Simulation summary

K2Li13CuSi4O16 (space group C2/m)
functional: r2SCAN meta-GGA
volume per atom: 10.5 Å3/atom

BaSr3Te2Se2 (space group R-3m)
functional: r2SCAN meta-GGA
formation enthalpy: -2.20 eV per atom

MnPd4Cd3 (space group P21/m)
functional: r2SCAN meta-GGA
ρ_calc: 10.33 g/cm³
decomposition energy ΔEd (compound minus competing phases): 23 meV/atom
atomisation energy per atom: 3.31 eV per atom
density of states at the Fermi energy: 0.24 per eV per atom

CuNbO3 (space group C2/m)
functional: r2SCAN+rVV10
calculated band gap: 1.28 eV
experiment: band gap = 1.89 eV (powder, diffuse reflectance)

Ge3SiO8 (space group I-42m)
functional: r2SCAN meta-GGA
magnetization M: 0.00 μB per atom

Cs2Hg3C22 (space group P2/m)
functional: a learned potential, on slabs that it relaxed and DFT didn't
average surface energy of the equilibrium crystal shape from slabs relaxed with a machine-learned potential rather than DFT: 0.59 J m-2
Wulff area fraction of the main facet family from slabs relaxed with a machine-learning potential but not with DFT: 74 %
equilibrium morphology flatness from MLFF-optimised slabs without DFT re-optimisation: 8.61
equilibrium crystal shape (ECS) elongation from MLFF-relaxed slabs without DFT relaxation: 1.03
Wulff shape sphericity (MLIP-relaxed slabs, no DFT relaxation): 0.48

TlNdS2 (space group R-3m)
functional: r2SCAN+rVV10
bulk elastic modulus: 49 GPa

Ta5Ag (space group Cmmm)
functional: r2SCAN meta-GGA
volume per atom: 18.0 Å3/atom

Ba7Sr6Hg(O2)14 (space group P1)
functional: r2SCAN meta-GGA
volume per atom: 15.6 Å3/atom

(101)-oriented Sr2TeF2 surface (space group I4/mmm)
functional: r2SCAN meta-GGA
remark: perhaps lowered by a distortion
E_surf: 0.60 J m-2

CsNiGe2Te6 (space group P312)
functional: r2SCAN+rVV10
mean surface energy of the equilibrium morphology: 0.25 J m-2
Wulff area fraction of the main facet family: 39 %
flatness of the minimum-surface-energy crystal shape: 1.25
elongation of the equilibrium crystal shape: 1
Wulff crystal sphericity: 0.92
energy of formation of a 5 nm nanocrystal: -0.170 eV per atom

NaCaSbO4 (space group P21/c)
functional: r2SCAN meta-GGA
formation enthalpy: -2.23 eV per atom

BaBi2S4 (space group Pnma)
functional: HSE06 hybrid DFT
volume per atom: 27.3 Å3/atom

calcium magnesium silicide (space group Pnma)
functional: DFT (PBEsol)
average formation energy E_f for a vacancy set: 1.82 eV

Pd6PtAu2Hg9 (space group Cmmm)
functional: r2SCAN meta-GGA
volume per atom: 17.9 Å3/atom

Ni6Al2O9 (space group R-3)
functional: HSE06 hybrid DFT
volume per atom: 9.2 Å3/atom

silicon ditelluride (space group I-43m)
functional: r2SCAN meta-GGA
ρ_calc: 1.80 g/cm³
decomposition energy ΔEd (compound minus competing phases): 40 meV/atom
atomisation energy per atom: 3.13 eV per atom
experiment: SiTe2 (CdI2 type, P-3m1): density = 4.39 g/cm³ (pycnometry)

(11-3)-oriented Nd2Re3B6 surface (space group C2/c)
functional: r2SCAN meta-GGA
work function: 3.64 eV

CsLaS2 (space group R-3m)
functional: r2SCAN meta-GGA
magnetization M: 0.00 μB per atom

Th2Pt2Sn (space group P4/mbm)
functional: r2SCAN meta-GGA
ρ_calc: 13.41 g/cm³
atomisation energy per atom: 6.52 eV per atom
density of states at the Fermi energy: 0.48 per eV per atom

Cs2ZnTe2 (space group C2/m)
functional: r2SCAN+rVV10
bulk elastic modulus: 12 GPa

V3F14 (space group P21/c)
functional: r2SCAN+rVV10
remark: the magnetic order is undecided
maximum magnetic moment on an individual atom: 0.71 μ_B
magnetisation μ0M: 0.05 T
energy by which FM order is favored over the best competing order: 0.0 meV per magnetic atom

Sr7CdO8 (space group Fm-3m)
functional: r2SCAN meta-GGA
ρ_calc: 5.33 g/cm³
atomisation energy per atom: 5.02 eV per atom

(111)-oriented fcc silver surface
functional: BEEF-vdW, on RPBE's structures
adsorption energy ΔE_ads of COOH calculated with the BEEF-vdW functional: 0.22 eV
E_ads(COOH) − E_ads(HCOO) (BEEF-vdW): 0.91 eV
adsorption energy ΔE_ads of HCOO calculated with the BEEF-vdW functional: -0.69 eV